Computed values

monoclinic KSb5S8 (Pc), at the r2SCAN+rVV10 geometry
functional: G0W0 and the Wannier-Mott model, for the lowest exciton, which may be dark or indirect
remark: with the binding by the Wannier–Mott model
calculated optical gap: 2.25 eV
experimental value: optical gap 1.82 eV (crystalline)

MnGeO3 (Pbca)
functional: BLYP
Mn spin moment: 4.08 Bohr magnetons
experimental value: ordered moment 4.37 μB (orthorhombic, for Mn, 1.1 K, Mn I site)

beta-Bi2Mo2O9
functional: HSE06, corrected for spin-orbit coupling
calculated minimum direct energy gap: 3.72 eV
experimental value: optical gap 2.7 eV (direct transition assumed, diffuse reflectance Tauc plot)

cubic BaB6 (Pm-3m)
functional: MS2
a-axis length: 4.245 Å
experimental value: a = 4.29 Å (CaB6 type)

α-Fe2O3 (R-3c)
functional: rev-vdW-DF2
elastic tensor component C33: 268 GPa
elastic tensor component C44: 69.0 GPa
elastic tensor component C66: 77.5 GPa
experimental value: C33 299.2 GPa (single crystal, 298 K, ultrasonic), C44 85.3 GPa (hematite, single crystal, natural crystal, slightly imperfect), C66 93.5 GPa (hematite, single crystal)

iron pyrite (FeS2)
functional: r²SCAN0
magnetic moment per atom: 0.0 μB per atom

cubic Cu3N
functional: GGA-PBE
a-axis length: 3.827 Å
experimental value: a = 3.807 Å (ReO3 type)

Zr2InC MAX phase (P63/mmc)
functional: LAK
isotropic shear modulus: 86.8 GPa
isotropic Young's modulus: 209 GPa
isotropic Poisson's ratio: 0.206
elastic tensor component C11: 254 GPa
elastic tensor component C12: 60.2 GPa
elastic tensor component C13: 54.6 GPa

triclinic Rb2In2(Te4O10)(TeO3)2 (P-1)
functional: AM05
atomic volume: 18 A^3/atom
experimental value: volume 17.27 Å³/atom (298 K, diffraction)

double perovskite Ba2MgWO6 (Fm-3m)
functional: PBE+D3
atomic volume: 13 A^3/atom
experimental value: volume 13.35 Å³/atom (diffraction)

beryllonite (NaBePO4) (P21/c)
functional: r²SCAN+D4
a-axis length: 8.088 Å
b lattice parameter: 7.749 Å
cell length c: 16.262 Å
unit-cell angle β: 119.77 °

monoclinic Nb3Se5Cl7 (P21/m)
functional: MS2
a-axis length: 8.387 Å
b lattice parameter: 12.674 Å
cell length c: 8.391 Å
unit-cell angle β: 110.27 °

type-I clathrate K4Si23
functional: revPBE+D3
a-axis length: 10.185 Å
experimental value: a = 10.275 Å (clathrate I)

rhombohedral B4C (R-3m)
functional: vdW-DF3-opt2
ΔH_f: 0.0 eV atom⁻¹
experimental value: formation enthalpy -0.1484 eV/atom (298 K)

SmScO3 (Pnma), on the r2SCAN structure
functional: DD-r²SCANH
remark: 4f levels left out
calculated minimum direct energy gap: 7.13 eV
experimental value: SmScO3 (Pnma): optical gap 5.55 eV (from extrapolating the direct absorption edge, at an unstated temperature, by spectroscopic ellipsometry, on a film)

orthorhombic MoI2 (Cmce)
functional: r²SCAN+D4
atomic volume: 36 A^3/atom
experimental value: volume 34.64 Å³/atom (diffraction)

CoF2 (P42/mnm)
functional: RPBE
remark: in its own antiferromagnetic order
magnetic moment per atom: 0.0 μB per atom

hexagonal Ce3Ga3Ge2O10S3 (P-62c)
functional: GGA-PBE
magnetic moment per atom: 0.1 μB per atom

YAG (Y3Al5O12) (Ia-3d)
functional: r²SCAN
longitudinal sound speed: 8.62 km s⁻¹
transverse sound velocity: 4.99 km s⁻¹
T_Debye: 745 K
experimental value: longitudinal speed of sound 8.56 km/s (garnet), transverse speed of sound 5.03 km/s (garnet, single crystal), Debye temperature 750 K (single crystal)

phenakite-type Li2BeF4
functional: PBE+D3
atomic volume: 11 A^3/atom
experimental value: volume 10.82 Å³/atom (diffraction)

tetragonal CaWO4
functional: r²SCAN+rVV10
cohesion energy: 6.58 eV atom⁻¹

beta-NaFeO2
functional: HSE
remark: in its own antiferromagnetic order
magnetic moment per atom: 0.0 μB per atom
experimental value: NaFeO2 (R-3m): saturation moment per atom 1.25 μB (in a saturating field, pulsed-field magnetization to 25 T)

Nb2AlC MAX phase (P63/mmc)
functional: revTPSS
isotropic shear modulus: 122 GPa
isotropic Young's modulus: 301 GPa
isotropic Poisson's ratio: 0.230
elastic tensor component C11: 331 GPa
elastic tensor component C12: 100 GPa
elastic tensor component C13: 125 GPa
experimental value: shear modulus 117 GPa (polycrystal, ultrasonic speeds of sound), Young's modulus 286 GPa (polycrystal, ultrasonic speeds of sound), Poisson's ratio 0.21

rhombohedral perovskite PrAlO3
functional: GGA-PBE
incompressibility: 184 GPa

monoclinic KCu4AsS4 (P21)
functional: vdW-DF-cx
atomic volume: 19 A^3/atom
experimental value: volume 19.65 Å³/atom (293 K, diffraction)

monoclinic CePO4
functional: HSE06+D3
isotropic shear modulus: 58.9 GPa
isotropic Young's modulus: 153 GPa
isotropic Poisson's ratio: 0.296
elastic tensor component C11: 269 GPa
elastic tensor component C12: 74.6 GPa
elastic tensor component C13: 73.4 GPa
experimental value: shear modulus 58 GPa (polycrystal), Young's modulus 150 GPa (polycrystal)

cotunnite-type SnCl2 (Pnma), on the r2SCAN+rVV10 structure
functional: B3LYP
remark: it relaxed far from the starting structure
calculated E_g: 4.4 eV
experimental value: band gap 3.9 eV

scheelite-type SrMoO4 (I41/a)
functional: r²SCANh
remark: without LO-TO splitting
highest phonon wavenumber at q = 0 (without LO–TO splitting): 922 cm⁻¹
experimental value: highest zone-centre phonon 888 cm⁻¹ (spontaneous Raman)

monoclinic Ni3Sn4 (C2/m)
functional: BLYP
isotropic shear modulus: 32.2 GPa
isotropic Young's modulus: 84.5 GPa
isotropic Poisson's ratio: 0.312
elastic tensor component C11: 130 GPa
elastic tensor component C12: 50.7 GPa
elastic tensor component C13: 43.6 GPa
experimental value: shear modulus 50 GPa (293 K, from Young's modulus and Poisson's ratio measured in compression), Young's modulus 136 GPa, Poisson's ratio 0.33 (298 K)

L12 ScRh3
functional: PBE+D3
magnetic moment per atom: 0.0 μB per atom

orthorhombic ScSI (Pmmn)
functional: LAK
calculated E_g: 2.3 eV

cubic Yb (Fm-3m)
functional: r²SCAN
cohesion energy: 2.02 eV atom⁻¹
experimental value: Yb (fcc, Fm-3m): cohesive energy 1.6 eV per atom